When Sc<sub>6</sub>InSnC<sub>2</sub> (Fm-3m, #225) is calculated with DFT-PBE, the V/N is 18.8 Å³/atom. We ran DFT-PBE on a neutral Sc-on-Y antisite defect (Sc<sub>Y</sub>) (site 2 of 4) in Y<sub>9</sub>Sc<sub>2</sub>InN<sub>12</sub> (C2/m, #12) (24 atoms per supercell, pure elements as reference) and found that its formation enthalpy is -0.06 eV. We ran PBE+D3 on N on the O site (N<sub>O</sub>) in La<sub>2</sub>O<sub>3</sub> (P6/mmm, #191) ((0001)-oriented, in-plane biaxial strain of +2%, 1 of 18 sites doped) (remark: doubtful: it includes the strain energy of another functional's geometry) and found that its substitutional energy is 4.95 eV. When a neutral N vacancy (V<sub>N</sub>) (site 5 of 8) in Ge<sub>5</sub>SnN<sub>8</sub> (Pm, #6) (28-atom simulation cell) is calculated with DFT-PBEsol (remark: doubtful: the moment doesn't fit the electron count, so bands are partly filled on this k-mesh), the net spin magnetization integrated over the cell is 0.556 μB and the largest single-site spin moment (m<sub>max</sub>) is 0.198 μB. As measured, SrTe (Fm-3m) has a smallest direct gap of 3.6 eV (optical spectroscopy). We ran HSE06@PBE on rock-salt SrTe (Fm-3m) and found that its calculated width of the largest electronic gap close to E<sub>F</sub> is 2.512 eV and its calculated energy gap between occupied and unoccupied states is 2.512 eV. In experiments on PbTe (Fm-3m), the electron affinity is 4.6 eV (photoemission). When a (001)-oriented B1 PbTe surface (slab thickness = 19.3 Å) is calculated with DFT (r2SCAN), the electron affinity is 3.46 eV. When Bi on the Mg site (Bi<sub>Mg</sub>) in Mg<sub>2</sub>Pt<sub>3</sub>O<sub>8</sub> (R-3m, #166) (1 of 4 replaced) is calculated with DFT-PBE, the calculated width of the largest electronic gap close to E<sub>F</sub> is 1.210 eV and the calculated energy gap between occupied and unoccupied states is 0.000 eV. In experiments on HgS (F-43m), the formation enthalpy is -53.6 kJ/mol (metacinnabar, 298 K). We ran DFT-PBE on beta-HgS (F-43m, #216) (remark: doubtful: it includes the strain energy of another functional's geometry) and found that its formation energy is -0.17 eV per atom. We ran WC on Ti<sub>6</sub>CN<sub>5</sub> (Cmmm, #65) and found that its DOS within ~0.4 eV of E<sub>F</sub> is 0.385 states/eV per atom. Measurements on the (110) surface of GaAs (F-43m) find an ionisation energy of 5.56 eV ((110) face). When a (110)-oriented cubic GaAs surface (slab thickness = 16.3 Å) is calculated with MS2, the ionisation energy is 5.11 eV. We ran DFT (r2SCAN) on a 2D sheet of CdZnCl<sub>4</sub> (C2/m, #12) (2 layers thick) and found that its calculated direct gap E<sub>g</sub>,dir is 4.556 eV. When a neutral Ga vacancy (3-fold site) in RuGa3 (P42/mnm) (32-atom cell, Ru-rich) is calculated with DFT-PBE (remark: doubtful: it includes the strain energy of another functional's geometry), the formation enthalpy is 1.99 eV.